crystal; space group; system; functional; remark; result; expt.
triclinic CaSeO₂; P1̄, #2; -; optB86b-vdW; -; calculated smallest direct band-gap energy E_g,dir 2.14 eV; -
tetragonal Hf₅Te₄; I4/m, #87; -; r2SCAN+rVV10; -; net magnetization 0.00 μ_B/atom; -
hexagonal ordered Cs₀.₅K₂Li₀.₅Sb; P6₃/mmc, #194; -; HSE06; -; calculated smallest direct band-gap energy E_g,dir 1.21 eV; -
CsAu(IO3)4; C2; -; r²SCAN; -; mean atomic volume 17.9 Å3/atom; volume = 17.16 Å³/atom (293 K, diffraction)
Li5B2H2; P-6m2; -; r²SCAN; -; "calculated density 0.92 g/cm³; E_hull (compound itself excluded from the hull) 88 meV/atom; atomization energy per atom 3.00 eV per atom; total DOS at the Fermi energy 0.16 per eV per atom"; -
tetragonal Sc₄Sn₂Ge; I4̄2d, #122; -; r2SCAN, from the Fermi surface; -; mean plasma energy ħω_p 0.83 eV; -
MoAlB MAB phase; -; -; r²SCAN; -; "calculated density 6.41 g/cm³; atomization energy per atom 5.62 eV per atom; total DOS at the Fermi energy 0.216 per eV per atom"; density = 6.373 g/cm³
Li2CuTaO4; P2/c; -; r²SCAN; -; E_form -2.35 eV per atom; -
monoclinic AgMgF₅; P2₁/m, #11; -; r²SCAN; -; net magnetization 0.00 μ_B/atom; -
ZnIn2Te4; I-4; -; HSE06; -; "calculated smallest direct band-gap energy E_g,dir 1.73 eV; calculated SOC-corrected band gap 1.42 eV"; smallest direct gap = 1.87 eV (reflectivity), band gap = 1.4 eV (indirect, photoconductivity)
orthorhombic Zr₂HI₃Br₃; Amm2, #38; -; r²SCAN; -; ratio of the largest to the intermediate plasma frequency (r2SCAN) 9.8; -
cubic Te; Pm3̄m, #221; -; r2SCAN+rVV10; -; "calculated density 6.64 g/cm³; atomization energy per atom 2.44 eV per atom; total DOS at the Fermi energy 0.541 per eV per atom"; "Te (P3121): cohesive energy = 46 kcal/mol (heat of sublimation); Te (hexagonal-rhombohedral, metallic, P3121): density = 6.24 g/cm³"
hexagonal LuPtP; P6̄m2, #187; -; r²SCAN; -; net magnetization 0.00 μ_B/atom; -
rock-salt SrTe; Fm3̄m, #225; -; r²SCAN; -; calculated Kane energy E_P of the lowest direct interband transition 4.77 eV; -
Sb2As2O3Cl6; P-4; -; r2SCAN+rVV10; -; mean atomic volume 27.1 Å3/atom; -
Zr2ZnN; Cmcm; -; r²SCAN; -; calculated band-gap energy 0.00 eV; -
monoclinic Ga₃AsS₃; Pc, #7; -; HSE06; -; calculated smallest direct band-gap energy E_g,dir 2.62 eV; -
SrGa2Te4; I422; -; r²SCAN; -; "maximum phonon frequency ω_max at the Gamma point (no NAC) 234 cm-1; position of the strongest IR band 182 cm-1; fraction of the total IR intensity in the strongest line 44 %; I_IR of the most intense line 585 km/mol per formula unit; summed intensity of all IR-active modes per unit volume 5.64 km/mol per Å³"; -
tetragonal PbMo₂O₆; P4/mmm, #123; -; r²SCAN; -; "transparency bandwidth above the lowest plasmon energy 1.03 eV; spectral bandwidth of optical hyperbolicity 0.45 eV; chroma 21; lightness L* 43; a* (CIE 1976 L*a*b*) 21; CIELAB yellow-blue coordinate b* -3"; -
Mg3VPt4; I4/mmm; -; r²SCAN; -; mean atomic volume 15.4 Å3/atom; -
perovskite-type YRh3B; Pm-3m; -; r²SCAN; -; E_form -0.83 eV per atom; -
PbLa2S4; P2221; -; r2SCAN+rVV10; without LO-TO splitting; highest-frequency Γ mode without LO–TO splitting 279 cm-1; -
orthorhombic RhBe₃; Pmmn, #59; -; GGA-PBEsol; -; net magnetization 0.00 μ_B/atom; -
cubic Mg₂ZnGa; Fm3̄m, #225; wavelength: 800, thickness: 10; GGA-PBEsol; -; "smallest principal plasma frequency ħω_p 9.06 eV; ratio of the two largest principal plasma energies (smaller/larger) 1; optical reflectivity at a wavelength of 800 nm 94 %; localized surface plasmon resonance quality factor −ε_1/ε_2 at 800 nm 4.42; lightness L* 86; a* (CIE 1976 L*a*b*) 10"; -